Simulation summary

Calculations on Al3Ga5N4P4 (space group P1) with PET-MAD-S 1.6 (machine-learned potential) yield a longitudinal wave speed c_L in a polycrystal of 7.205 km/s, a speed of sound (shear waves, polycrystal) of 4.170 km/s and a Debye temperature derived from elastic moduli of 557.2 K. Calculations on a Sn_Sb center (site 2 of 2) in Sc4AsSb3 (space group Cmmm) (sublattice concentration 1/12) with HSE06 yield a density of electronic states g(E) within roughly 0.4 eV on either side of the Fermi level of 0.148 states/eV per atom. With PBEsol, we obtain for a V_Fe (q = 0) center (site 1 of 3) in Hf2Fe7 (space group C2/m) (36-atom host supercell) an average outward relaxation of the first-neighbor shell around the defect of -0.055 Å and a maximum host-atom displacement of 0.087 Å. Calculations on SrSc2In3 (space group P4/mmm) with vdW-DF-cx yield a density of electronic states g(E) within roughly 0.4 eV on either side of the Fermi level of 0.739 states/eV per atom. Calculations on an Al_Zn center in CdZnS2 (space group I-4m2) (sublattice concentration 1/8) with MACE-MPA-0 (machine-learned potential) yield a substitution energy of -0.23 eV. With HSE06, we obtain for a (010)-oriented HfNb2MoC4 surface (space group C2/m) (6.3 Å thick layer) (remark: doubtful: it includes the strain energy of another functional's geometry) a surface formation energy of 3.14 J/m2. Calculations on AgGaSTe (space group I2_12_12_1) with HSE06 yield an E_form of -0.49 eV/atom. Calculations on Ti4AuAsN2 (space group P-6m2) with SevenNet-l3i5 (machine-learned potential) (remark: without LO-TO splitting) yield a top zone-centre optical mode of 494 cm⁻¹. With r²SCAN, we obtain for a Mg_Ag center in TiAg2Al9 (space group P4/mmm) (sublattice concentration 1/8) a substitution energy of -0.35 eV. With r²SCAN, we obtain for Cu2SiSeTe2 (space group Cmc21) a cell volume per atom of 24.2 Å^3/atom. Calculations on CdSnSCl2 (space group Cmcm) with GW (G0W0@r2SCAN) yield a calculated E_gap of 3.79 eV. Experimentally, CdSnSCl2 (orthorhombic) has a band gap of 2.87 eV. Calculations on TiTaIr2 (space group P4/mmm) with PET-OMat-S (machine-learned potential) (remark: without LO-TO splitting) yield a top zone-centre optical mode of 285 cm⁻¹. Calculations on a Be_Mg center in hexagonal MgB2 (sublattice concentration 1/24) with PBEsol yield a density of electronic states g(E) within roughly 0.4 eV on either side of the Fermi level of 0.216 states/eV per atom. Calculations on the (100) surface of SrCuZn3 (space group Cmcm) (6.0 Å film) with PBEsol yield an E_vac − E_F of 3.52 eV. Calculations on In8AlGaP6Sb4 (space group C2) with GW (G0W0@r2SCAN) yield a calculated E_gap of 0.61 eV. With PBEsol, we obtain for a Hg_Ga center in a sheet of InGaSTe (sublattice concentration 1/9) (remark: doubtful) an E_vac − E_F of 5.36 eV. Calculations on Ga7P2As5 (space group I-4m2) with r²SCAN yield a lattice constant a of 3.964 Å and a c-axis lattice parameter of 39.22 Å. Calculations on a V_Al (q = 0) center in AgCuAl6 (space group Fm-3m) (32-atom host supercell) with LDA yield a density of electronic states g(E) within roughly 0.4 eV on either side of the Fermi level of 0.354 states/eV per atom. With HISS, we obtain for a (100)-oriented ZrRu2Si2 surface (space group I4/mmm) (8.1 Å thick layer) a calculated E_gap of 0.00 eV. Calculations on the (11-20) surface of CoPtNi3 (space group R3m) (5.1 Å film) with PBEsol yield a density of electronic states g(E) within roughly 0.2 eV on either side of the Fermi level of 1.549 states/eV per atom, a spin polarization near the Fermi level of -79.58 % and a maximum site-projected spin moment of 1.946 μ_B. Calculations on the (11-20) surface of RbNaPb2As2 (space group P3m1) (4.3 Å film) with HISS yield an E_vac − E_VBM of 3.25 eV. With LDA, we obtain for Al substituting for Zn in Ni6Zn2C (space group Fm-3m) (1 in 8) (remark: doubtful: it includes the strain energy of another functional's geometry) a substitution energy of -1.04 eV. With BEEF-vdW, we obtain for an O_i (q = 0) center in KAgSiF6 (space group P312) (27-atom host supercell) a cell spin magnetic moment of 1.998 μ_B and a maximum site-projected spin moment of 0.975 μ_B. Calculations on the (10-10) surface of SrTe (space group P63/mmc) (15.9 Å film) with HISS+SOC yield a calculated E_gap of 2.65 eV. In experiments on bulk SrTe (Fm-3m), the smallest direct gap is 3.6 eV (optical spectroscopy).